Computed values

- gold silver fluoride (AuAgF₆) [P312]: SevenNet-0 (machine-learned potential) volume 15 Å³ per atom
- Na₄OCl₂ [I4/mmm]: SevenNet-l3i5 (machine-learned potential) volume 21 Å³ per atom
- zinc aluminum selenide [I4̄2m]: LDA calculated smallest direct gap 2.066 eV [measured: ZnAl2Se4 (I-4): band gap 3.5 eV (single crystal, 298 K)]
- Zr₄CN₃ [Cmmm]: r2SCAN density 7.061 g/cm³, mean distance to the nearest neighbour 2.300 Å, lattice constant a 6.535 Å, lattice constant b 9.235 Å, lattice constant c 3.265 Å, mean distance from the Zr site to its 6 nearest neighbours 2.309 Å
- BaMgAl [I4/mmm], +2% uniaxial strain along [110]: r2SCAN density of states within about 0.2 eV of the Fermi level 0.654 states/eV per atom, energy relative to the unstrained cell 1.977 meV/atom, uniaxial stress, positive in tension 0.922 GPa
- TiNiCo4 [F-43m]: PBEsol (remark: without LO-TO splitting) highest zone-center phonon frequency 420 cm⁻¹
- gallium(I) chloride [Cmcm], uniaxial strain ε = -0.8% along [001]: PET-OMat-S+D3(BJ) (machine-learned potential) (remark: doubtful: it relaxed to a cell whose proportions differ from the given one's by over 8%) energy relative to the unstrained cell 0.332 meV/atom, uniaxial stress, positive in tension -0.442 GPa
- wurtzite zinc monoxide [P6₃mc]: r²SCAN+D4 volume 12 Å³ per atom [measured: volume 11.90 Å³/atom (293 K, diffraction)]
- RuRh intermetallic [I4₁/amd]: LDA (remark: doubtful: it includes the strain energy of another functional's geometry) formation energy 0.1 eV per atom
- LaAuGa2 [R-3m]: AM05 lowest optical phonon at the zone centre (negative if imaginary) 74.33 cm⁻¹
- CsNaIn2Br4 [P2/m]: EV93 mean electronic relative permittivity 3.486, long-wavelength refractive index (mean over directions) 1.867
- Zr3C2Si [P63/mmc]: HSE03 calculated band gap 0.0 eV
- barium strontium oxide (BaSr₃O₄) [Pm3̄m], (001) in-plane biaxial strain of +2%: rigid-ion Morse (force field) energy relative to the unstrained cell 7.174 meV/atom, mean in-plane stress, positive in tension 3.006 GPa
- TaNbB4 [Pmmm], 1 + 1 superlattice: RPA@r²SCAN formation energy -0.7 eV per atom
- scandium sulfide (ScS₂) [C2/m]: PBEsol volume 19 Å³ per atom
- Ti₂SSeTe₂ [P3m1]: LDA density of states within about 0.4 eV of the Fermi level 0.531 states/eV per atom
- barium lanthanum ruthenium oxide (Ba₂LaRuO₆) [R3̄], (0001)-plane biaxial strain: +1.5%, cell clamped out of plane: PBEsol (remark: not the ground state) net magnetic moment 0.3 μB per atom
- Zr₄Ag₃In intermetallic [P4/mmm]: HSE06 volume 20 Å³ per atom
- copper indium gallium oxide (Cu₄In₃GaO₈) [P3̄m1]: PET-MAD-S 1.6 (machine-learned potential) shear modulus (Hill average) 39.81 GPa, Young's modulus (Hill average) 109.4 GPa, elastic constant C11 184.6 GPa, elastic constant C12 90.42 GPa, elastic constant C13 112.7 GPa, elastic constant C33 376.9 GPa
- Bi₄As₂Se₃ [P3̄m1], uniaxial strain ε = -2% along [11̄00]: rVV10 energy relative to the unstrained cell 2.575 meV/atom, uniaxial stress, positive in tension -1.407 GPa
- Sn4Zn2S3Se3 [P3m1]: AM05+U calculated band gap 0.3 eV
- Sc₂CoAg intermetallic [P4/mmm]: r2SCAN volume 18 Å³ per atom
- Ag2ZnGa [Cmmm]: HSE06 (remark: doubtful: it relaxed to a cell whose proportions differ from the given one's by over 8%) lowest optical phonon at the zone centre (negative if imaginary) 37.08 cm⁻¹
- PoAlGaS₄ [I4̄]: r2SCAN density 4.146 g/cm³, mean distance to the nearest neighbour 2.349 Å, lattice constant a 7.547 Å, lattice constant c 6.103 Å, mean distance from Al to its 4 nearest neighbours 2.276 Å, mean distance from Ga to its 4 nearest neighbours 2.294 Å